We ran HSE on a Sb atom occupying a Sn lattice site ($\mathrm{Sb_{Sn}}$) (site 2 of 2) in monoclinic PbSn$_{4}$Te$_{5}$ (space group C2/m) (1 in every 12 substituted) and found that its calculated electronic gap between occupied and empty levels is 0.000 eV.
We ran DD-r²SCANH on rhombohedral AlCrGa$_{2}$O$_{6}$ (space group R3) and found that its calculated largest gap near E$_{F}$ is 5.966 eV, its calculated electronic gap between occupied and empty levels is 5.966 eV and its highest spin magnetic moment among all atomic sites is 2.612 μB.
When tetragonal Au$_{2}$Ba$_{7}$Ga$_{2}$Y (space group I4/mmm) (near configuration) is calculated with GGA-PBEsol, the density of states N(E) averaged over approximately E$_{F}$ ± 0.4 eV is 0.980 states/eV per atom.
We ran GGA-PBEsol on a tetragonal CS$_{3}$Sc$_{4}$(100) slab (space group I4/mmm) (7.6 Å thick) and found that its vacuum work function is 3.03 eV.
We ran HSE on neutral Pb on the Zn site ($\mathrm{Pb_{Zn}}$) in hexagonal La$_{5}$Pb$_{3}$Zn (space group P6$_{3}$/mcm) (36 atoms per supercell, pure elements as reference) (remark: doubtful: it includes the strain energy of another functional's geometry) and found that its formation energy is -0.79 eV.
When fluorite-type Ga$_{2}$Pt is calculated with LAK (remark: doubtful), the density of states N(E) averaged over approximately E$_{F}$ ± 0.4 eV is 0.307 states/eV per atom.
When an isolated sheet of BiBr$_{6}$Rh is calculated with r²SCAN+D3(BJ), the electron affinity (EA) is 4.83 eV.
When a Ru atom occupying a Sn lattice site ($\mathrm{Ru_{Sn}}$) in L12 Ni$_{3}$Sn (space group Pm$\bar{3}$m) (1 in every 8 substituted) is calculated with r²SCAN, the density of states N(E) averaged over approximately E$_{F}$ ± 0.4 eV is 0.743 states/eV per atom, the electron spin polarization in an energy window around E$_{F}$ is -20.45 % and the highest spin magnetic moment among all atomic sites is 1.638 μB.
We ran HSEsol on a neutral Ti vacancy ($\mathrm{V_{Ti}}$) in tetragonal AlNTi (space group I$\bar{4}$m2) (calculated in a cell of 30 atoms) (remark: doubtful: the average over energy may be far from the value at the Fermi level itself, and can even change the other way) and found that its density of states N(E) averaged over approximately E$_{F}$ ± 0.4 eV is 0.346 states/eV per atom.
When TaRu3 (space group P63/mmc) is calculated with HSE, the density of states N(E) averaged over approximately E$_{F}$ ± 0.4 eV is 0.858 states/eV per atom.
When a neutral As vacancy ($\mathrm{V_{As}}$) (site 1 of 3) in tetragonal ordered In$_{0.8}$Ga$_{0.2}$As (space group I$\bar{4}$m2) (calculated in a cell of 30 atoms) is calculated with HSE, the calculated largest gap near E$_{F}$ is 0.659 eV and the calculated electronic gap between occupied and empty levels is 0.000 eV. In experiments on In0.8Ga0.2As (alloy, zinc blende, F-43m), the band gap is 0.51 eV (film, 300 K, photoluminescence).
We ran HSE on a neutral Nb vacancy ($\mathrm{V_{Nb}}$) in cubic Co$_{6}$NbTi (space group Fm$\bar{3}$m) (32 atoms per supercell, pure elements as reference) (remark: doubtful: it includes the strain energy of another functional's geometry) and found that its formation energy is -7.71 eV.